Calculated properties

orthorhombic BiCuTe2 (Pnma) by r2SCAN+rVV10 -> net magnetization 0.00 μB/atom
cubic AcTe (Pm-3m) by r2SCAN -> E_f -1.64 eV atom⁻¹
trigonal Cs2Au5In8 (P-3m1) by r2SCAN -> modulus of rigidity 15 GPa, modulus of elasticity 39 GPa
trigonal InS (P31m) by r2SCAN -> net magnetization 0.00 μB/atom
hexagonal MoS2 (P63/mmc), carriers: holes by a thermal average over PBEsol's bands (fitted to HSE06's) -> hole conductivity effective mass (HSE06 bands) 0.632 m_0
monoclinic TiGeWO6 (Cc) by r2SCANh -> electronic part of the relative permittivity (εel) 5.91, lowest Γ-point optical vibrational wavenumber 79 cm⁻¹, max. Gamma-point phonon frequency (incl. LO/TO splitting) 1002 cm⁻¹
trigonal K2TlBi3 (P-3m1) by r2SCAN+rVV10 -> volume per atom 38.6 Å^3/atom
tetragonal Tm3S4 (I4/mmm) by r2SCAN+rVV10 -> reflectance difference between polarizations at 1064 nm 23 points
TlAuSe (Pbca), temperature: 300 by Boltzmann equation in PET-MAD, on a structure that the potential relaxed and DFT didn't -> directionally averaged lattice contribution to the thermal conductivity at 300 K (MLFF + BTE) 0.34 W/(m·K), MLIP-BTE lattice thermal conductivity κL in the best-conducting direction at 300 K 0.63 W/(m·K), lattice thermal conductivity along the least conductive direction at 300 K (BTE, machine-learned potential) 0.18 W/(m·K), anisotropy factor κ_lat(max)/κ_lat(min) at T = 300 K from the BTE with MLIP force constants 3.48, orientation-averaged phonon thermal conductivity at 300 K excluding phonon-isotope scattering (BTE with MLIP force constants) 0.34 W/(m·K), avg. phonon linewidth/frequency (300 K, BTE, ML potential) 7.90 %
hexagonal RaTiS3 (P63/mmc), (10-10) slab by r2SCAN+rVV10 -> E_surf 0.48 J m-2
tetragonal Be2PdSe3 (P42/mmc) by r2SCAN -> modulus of rigidity 32 GPa, modulus of elasticity 85 GPa
tetragonal LiAgAl2S4 (I-4) by HSE06+D3 -> E_f -1.17 eV atom⁻¹
half-Heusler TiCoSb by strained cells' stresses (r2SCAN) -> longitudinal (P-wave) modulus fed into AMSET 267 GPa
tetragonal MgCd2Sb6 (I4122), temperature: 600, bands: hse06, carriers: holes, doping: 19 by perturbation theory (r2SCAN) -> ε∞ (AMSET input) 16.9
Sb5Se5S2 (C2/m) by r2SCAN+rVV10, from the Fermi surface -> mean plasma frequency 2.84 eV
tetragonal ordered Hf0.5Ti0.5Nb2 (P4/mmm), (001) slab by r2SCAN -> E_surf 1.85 J m-2
TbRe2 (P63/mmc) by r2SCAN -> E_f -0.23 eV atom⁻¹
monoclinic Zn4BeO5 (P21) by r2SCAN -> incompressibility 162 GPa
hexagonal Lu2NiP2 (P63/mmc) by r2SCAN -> incompressibility 120 GPa
cubic LiLaMg2 (Fm-3m), (311) slab by r2SCAN -> E_surf 0.79 J m-2
NiAs-type MgS by HSE06 -> net magnetization 0.00 μB/atom
(SF3)(BF4) (Pnma), (001) surface by r2SCAN+rVV10 (remark: perhaps lowered by a distortion) -> E_surf 0.06 J m-2
orthorhombic PbBiCuTe3 (Pnma) by HSE06 -> E_f -0.26 eV atom⁻¹
tetragonal K3Cu2MgF9 (P4/nbm) by HSE06 -> computed E_gap 4.37 eV
orthorhombic HfTaSi (Fmmm) by r2SCAN -> incompressibility 185 GPa
Heusler Ru2MnGe by r2SCAN -> maximum magnetic moment on an individual atom 3.37 μB, volume magnetization μ0M 0.00 T, absolute value of the spin polarization at EF 0.00 %, magnetic energy difference ΔE = E_other − EFM (lowest-energy other order) -77 meV per magnetic atom [experiment: ordered moment 3.8 μB (for Mn, neutron diffraction)]
tetragonal SrPb4SeS4 (I4/m) by r2SCAN+rVV10 -> crystallographic density Dx 6.90 g/cm³, formation energy with respect to competing phases 17 meV per atom, E_coh per atom 3.96 eV atom⁻¹
orthorhombic La13Bi11O24Se12 (Amm2) by HSE06 -> net magnetization 0.00 μB/atom
triclinic MgNb6O16 (P1), temperature: 300 by HSE06 -> phonon thermal conductivity along c at 300 K from Boltzmann transport calculations with the HSE06 hybrid functional 3.38 W/(m·K)
tetragonal FeCu (P4/mmm), (001) slab by r2SCAN -> E_surf 2.11 J m-2
cubic Cs2Ni2W3O12 (P213) by r2SCAN+U (remark: the magnetic order is undecided) -> maximum magnetic moment on an individual atom 1.74 μB, volume magnetization μ0M 0.00 T, magnetic energy difference ΔE = E_other − EFM (lowest-energy other order) -1 meV per magnetic atom
Y8Pt8O27 (Pmm2), (010) surface by r2SCAN -> ionization energy 4.66 eV